{"compound": "Ge1 Si4 Sn1", "space_group": "#156", "system": "pressure: 1 GPa", "method": "PET-OMat-S (machine-learned potential)", "mean lattice thermal conductivity at 300 K [W/(m K)]": 37.47, "lattice thermal conductivity across the c axis at 300 K [W/(m K)]": 43.74, "lattice thermal conductivity along the c axis at 300 K [W/(m K)]": 24.93, "mean lattice thermal conductivity at 300 K with a single isotope of each element [W/(m K)]": 42.84}
{"compound": "Cd1 Hg1 Se2", "space_group": "#156", "system": "3/3 superlattice", "method": "PBEsol", "remark": "doubtful", "mean lattice thermal conductivity at 300 K [W/(m K)]": 1.314, "lattice thermal conductivity along the c axis at 300 K [W/(m K)]": 1.011, "mean lattice thermal conductivity at 300 K with a single isotope of each element [W/(m K)]": 1.326}
{"compound": "Si7 Sn1", "space_group": "#121", "system": "pressure: 2 GPa", "method": "PET-OMat-S (machine-learned potential)", "mean lattice thermal conductivity at 300 K [W/(m K)]": 37.20, "lattice thermal conductivity across the c axis at 300 K [W/(m K)]": 39.52, "lattice thermal conductivity along the c axis at 300 K [W/(m K)]": 32.55, "mean lattice thermal conductivity at 300 K with a single isotope of each element [W/(m K)]": 40.33}
{"compound": "Mo1 O4 Sr1", "space_group": "#63", "method": "PET-OMat-S (machine-learned potential)", "mean lattice thermal conductivity at 300 K [W/(m K)]": 2.207, "mean lattice thermal conductivity at 300 K with a single isotope of each element [W/(m K)]": 2.222, "measured": "Mo1 O4 Sr1 (tetragonal, I41/a): thermal conductivity = 4 W/(m K) (single crystal, along a, 300 K)"}
{"compound": "spinel Mg2GeO4", "system": "+2.4% [001] uniaxial strain", "method": "PET-OMAD-S (machine-learned potential)", "mean lattice thermal conductivity at 300 K [W/(m K)]": 26.96, "lattice thermal conductivity across the c axis at 300 K [W/(m K)]": 27.91, "lattice thermal conductivity along the c axis at 300 K [W/(m K)]": 25.05, "mean lattice thermal conductivity at 300 K with a single isotope of each element [W/(m K)]": 28.02}
{"compound": "SnPtS4", "space_group": "P3m1", "system": "1 + 1 superlattice", "method": "r²SCAN+D3(BJ)", "mean lattice thermal conductivity at 300 K [W/(m K)]": 36.38, "lattice thermal conductivity across the c axis at 300 K [W/(m K)]": 53.82, "lattice thermal conductivity along the c axis at 300 K [W/(m K)]": 1.523, "mean lattice thermal conductivity at 300 K with a single isotope of each element [W/(m K)]": 37.55}
{"compound": "Al1 B2 N3", "space_group": "#119", "system": "under biaxial strain of +0.5% in the (001) plane", "method": "PET-OMat-S (machine-learned potential)", "mean lattice thermal conductivity at 300 K [W/(m K)]": 151.1, "lattice thermal conductivity across the c axis at 300 K [W/(m K)]": 176.3, "mean lattice thermal conductivity at 300 K with a single isotope of each element [W/(m K)]": 161.4}
{"compound": "Zn2SSe", "space_group": "R3m", "method": "PET-MAD-S 1.6 (machine-learned potential)", "mean lattice thermal conductivity at 300 K [W/(m K)]": 18.64, "lattice thermal conductivity across the c axis at 300 K [W/(m K)]": 18.51, "lattice thermal conductivity along the c axis at 300 K [W/(m K)]": 18.90, "mean lattice thermal conductivity at 300 K with a single isotope of each element [W/(m K)]": 19.59}
{"compound": "Al4 In1 N5", "space_group": "#44", "system": "under biaxial strain of -1% in the (001) plane", "method": "PET-MAD-S 1.6 (machine-learned potential)", "mean lattice thermal conductivity at 300 K [W/(m K)]": 80.36, "mean lattice thermal conductivity at 300 K with a single isotope of each element [W/(m K)]": 80.68}
{"compound": "PbBiO2Cl", "space_group": "Cmcm", "method": "PET-MAD-S 1.6 (machine-learned potential)", "mean lattice thermal conductivity at 300 K [W/(m K)]": 2.237, "mean lattice thermal conductivity at 300 K with a single isotope of each element [W/(m K)]": 2.240}
{"compound": "rock-salt MgSe", "space_group": "#225", "system": "pressure: 1.5 GPa", "method": "PBEsol", "mean lattice thermal conductivity at 300 K [W/(m K)]": 13.86, "mean lattice thermal conductivity at 300 K with a single isotope of each element [W/(m K)]": 14.36}
{"compound": "Cd3 Mg1 Se1 Te3", "space_group": "#160", "method": "PBEsol", "remark": "doubtful", "mean lattice thermal conductivity at 300 K [W/(m K)]": 3.591, "lattice thermal conductivity across the c axis at 300 K [W/(m K)]": 3.929, "lattice thermal conductivity along the c axis at 300 K [W/(m K)]": 2.914, "mean lattice thermal conductivity at 300 K with a single isotope of each element [W/(m K)]": 3.638}
{"compound": "Ga4 P3 Sb1", "space_group": "#215", "method": "PET-MAD-S 1.6 (machine-learned potential)", "mean lattice thermal conductivity at 300 K [W/(m K)]": 34.76, "mean lattice thermal conductivity at 300 K with a single isotope of each element [W/(m K)]": 36.15}
{"compound": "3R-MoS2", "system": "+1% [0001] uniaxial strain", "method": "PET-OMat-S+D3(BJ) (machine-learned potential)", "mean lattice thermal conductivity at 300 K [W/(m K)]": 64.38, "lattice thermal conductivity across the c axis at 300 K [W/(m K)]": 95.35, "lattice thermal conductivity along the c axis at 300 K [W/(m K)]": 2.438, "mean lattice thermal conductivity at 300 K with a single isotope of each element [W/(m K)]": 77.08, "measured": "unstrained MoS2 (P63/mmc): thermal conductivity = 50 W/(m K) (multilayer, approximate), thermal conductivity = 52 W/(m K) (in the basal plane, 298 K, few-layer, laser-power-dependent Raman), thermal conductivity = 4.75 W/(m K) (along c, 295 K, time-domain thermoreflectance)"}
{"compound": "Li2MgHgSb2", "space_group": "P-4m2", "method": "r2SCAN", "mean lattice thermal conductivity at 300 K [W/(m K)]": 1.463, "lattice thermal conductivity across the c axis at 300 K [W/(m K)]": 1.603, "lattice thermal conductivity along the c axis at 300 K [W/(m K)]": 1.181, "mean lattice thermal conductivity at 300 K with a single isotope of each element [W/(m K)]": 1.478}
{"compound": "zinc-blende AlAs", "space_group": "F-43m", "system": "-0.75% biaxial strain in the (001) plane", "method": "PET-OMat-S (machine-learned potential)", "mean lattice thermal conductivity at 300 K [W/(m K)]": 73.44, "lattice thermal conductivity across the c axis at 300 K [W/(m K)]": 72.39, "lattice thermal conductivity along the c axis at 300 K [W/(m K)]": 75.55, "mean lattice thermal conductivity at 300 K with a single isotope of each element [W/(m K)]": 73.44, "measured": "unstrained AlAs (F-43m): thermal conductivity = 0.8 W/(cm K), or 80 W/(m K) (300 K); unstrained AlAs (sphalerite, F-43m): thermal conductivity = 84 W/(m K) (300 K); unstrained AlAs (zincblende, F-43m): thermal conductivity = 0.91 W/(cm K) (300 K)"}
{"compound": "alpha-GeTe", "space_group": "R3m", "method": "PET-MAD-S 1.6 (machine-learned potential)", "mean lattice thermal conductivity at 300 K [W/(m K)]": 4.054, "lattice thermal conductivity across the c axis at 300 K [W/(m K)]": 4.794, "lattice thermal conductivity along the c axis at 300 K [W/(m K)]": 2.574, "mean lattice thermal conductivity at 300 K with a single isotope of each element [W/(m K)]": 4.191, "measured": "thermal conductivity = 3.37 W/(m K) (rhombohedral, polycrystal, 7.8e+20 carriers per cm³, 298 K, lattice part), thermal conductivity = 3 W/(m K) (300 K, lattice part)"}
{"compound": "Cd2SeS", "space_group": "P-4m2", "system": "4 + 4 superlattice", "method": "PET-OMat-S (machine-learned potential)", "remark": "doubtful: the k-mesh, or the interpolation on it, may be too coarse", "mean lattice thermal conductivity at 300 K [W/(m K)]": 6.271, "lattice thermal conductivity along the c axis at 300 K [W/(m K)]": 5.980, "mean lattice thermal conductivity at 300 K with a single isotope of each element [W/(m K)]": 6.406}
{"compound": "skippenite (Bi2Se2Te)", "system": "pressure: 1.5 GPa", "method": "PET-MAD-S 1.6+D3(BJ) (machine-learned potential)", "mean lattice thermal conductivity at 300 K [W/(m K)]": 2.536, "lattice thermal conductivity across the c axis at 300 K [W/(m K)]": 2.982, "lattice thermal conductivity along the c axis at 300 K [W/(m K)]": 1.643, "mean lattice thermal conductivity at 300 K with a single isotope of each element [W/(m K)]": 2.560, "measured": "Bi2Se2Te (R-3m): thermal conductivity = 1.45 W/(m K) (n-type), thermal conductivity = 1.45 W/(m K) (n-type, conductivity 8.3e4 S/m)"}
{"compound": "cubic SrF2", "space_group": "#225", "method": "PET-MAD-S 1.6 (machine-learned potential)", "mean lattice thermal conductivity at 300 K [W/(m K)]": 8.907, "mean lattice thermal conductivity at 300 K with a single isotope of each element [W/(m K)]": 8.920, "measured": "thermal conductivity = 8.07 W/(m K) (single crystal, 300 K)"}
{"compound": "CdZn2S3", "space_group": "P3m1", "system": "+2.4% biaxial strain in the (11-20) plane", "method": "PET-OMAD-S (machine-learned potential)", "mean lattice thermal conductivity at 300 K [W/(m K)]": 10.63, "lattice thermal conductivity across the c axis at 300 K [W/(m K)]": 11.37, "lattice thermal conductivity along the c axis at 300 K [W/(m K)]": 9.170, "mean lattice thermal conductivity at 300 K with a single isotope of each element [W/(m K)]": 11.11}
{"compound": "rock-salt BaTe", "space_group": "#225", "method": "PBEsol", "mean lattice thermal conductivity at 300 K [W/(m K)]": 7.979, "mean lattice thermal conductivity at 300 K with a single isotope of each element [W/(m K)]": 8.199}
{"compound": "Cu4 S4 Ti1", "space_group": "#121", "method": "PET-OMat-S (machine-learned potential)", "mean lattice thermal conductivity at 300 K [W/(m K)]": 3.260, "lattice thermal conductivity across the c axis at 300 K [W/(m K)]": 3.511, "lattice thermal conductivity along the c axis at 300 K [W/(m K)]": 2.756, "mean lattice thermal conductivity at 300 K with a single isotope of each element [W/(m K)]": 3.281}
{"compound": "monoclinic Ga2O3", "system": "pressure: 10 GPa", "method": "r2SCAN", "mean lattice thermal conductivity at 300 K [W/(m K)]": 23.30, "mean lattice thermal conductivity at 300 K with a single isotope of each element [W/(m K)]": 23.62, "measured": "Ga2O3 (β, C2/m) at ambient pressure: thermal conductivity = 21 W/(m K)"}
{"compound": "ZnTiF6", "space_group": "R-3", "method": "PBEsol", "remark": "doubtful: two programs disagree under PBEsol", "mean lattice thermal conductivity at 300 K [W/(m K)]": 2.201, "lattice thermal conductivity across the c axis at 300 K [W/(m K)]": 2.066, "lattice thermal conductivity along the c axis at 300 K [W/(m K)]": 2.471, "mean lattice thermal conductivity at 300 K with a single isotope of each element [W/(m K)]": 2.204}
{"compound": "cubic BaF2", "space_group": "#225", "method": "r2SCAN", "mean lattice thermal conductivity at 300 K [W/(m K)]": 8.163, "mean lattice thermal conductivity at 300 K with a single isotope of each element [W/(m K)]": 8.186, "measured": "thermal conductivity = 12 W/(m K)"}
{"compound": "Al3 Ga1 N4", "space_group": "#160", "system": "pressure: 4 GPa", "method": "PET-OMAD-S (machine-learned potential)", "mean lattice thermal conductivity at 300 K [W/(m K)]": 136.7, "lattice thermal conductivity across the c axis at 300 K [W/(m K)]": 174.2, "mean lattice thermal conductivity at 300 K with a single isotope of each element [W/(m K)]": 142.7}
{"compound": "Cu2 O1", "space_group": "#224", "method": "PET-MAD-S 1.6 (machine-learned potential)", "mean lattice thermal conductivity at 300 K [W/(m K)]": 4.400, "mean lattice thermal conductivity at 300 K with a single isotope of each element [W/(m K)]": 4.465, "measured": "thermal conductivity = 5.58 W/(m K) (cuprite, 299 K)"}
{"compound": "As1 In3 Sb2", "space_group": "#25", "method": "PET-OMat-S+D3(BJ) (machine-learned potential)", "mean lattice thermal conductivity at 300 K [W/(m K)]": 6.496, "mean lattice thermal conductivity at 300 K with a single isotope of each element [W/(m K)]": 6.514}
{"compound": "In1 N1", "space_group": "#216", "method": "r2SCAN", "mean lattice thermal conductivity at 300 K [W/(m K)]": 118.3, "mean lattice thermal conductivity at 300 K with a single isotope of each element [W/(m K)]": 119.9, "measured": "In1 N1 (P63mc): thermal conductivity = 120 W/(m K) (295 K)"}
{"compound": "MgTe", "space_group": "Fm-3m", "system": "+1.5% biaxial strain in the (111) plane", "method": "PBEsol", "mean lattice thermal conductivity at 300 K [W/(m K)]": 4.117, "lattice thermal conductivity across the c axis at 300 K [W/(m K)]": 3.926, "lattice thermal conductivity along the c axis at 300 K [W/(m K)]": 4.499, "mean lattice thermal conductivity at 300 K with a single isotope of each element [W/(m K)]": 4.184}
{"compound": "lautite (CuAsS)", "space_group": "Pnma", "method": "PET-OMat-S (machine-learned potential)", "mean lattice thermal conductivity at 300 K [W/(m K)]": 6.116, "mean lattice thermal conductivity at 300 K with a single isotope of each element [W/(m K)]": 6.144}